Simulation summary

formula  symmetry  case  theory  result  lab value
NbAg4  R-3m, no. 166  -  r²SCAN  E_f 0.12 eV atom⁻¹  -
Ti3Ag3Au  Cmmm, no. 65  -  MACE-MPA-0 (machine-learned potential)  E_f -0.11 eV atom⁻¹  -
TaNb2W4Mo  R-3m, no. 166  -  r²SCAN  electronic density of states near the Fermi level (within about 0.2 eV) 0.473 states/eV per atom; Hill shear modulus 103.9 GPa; aggregate Young's modulus Y (VRH) 275.0 GPa; C11 383.9 GPa; C12 194.8 GPa; C13 196.3 GPa  -
Ca2FeMoO6  I4/m, no. 87  on the lattice of Sr2FeMoO6  r²SCAN  net spin moment 0.40 Bohr magnetons per atom  Ca2FeMoO6 (P21/c): net moment = 0.36 μB/atom (give or take 0.1, with Fe on 4% of the Mo sites, at 5 K, by SQUID magnetometry, on a polycrystal)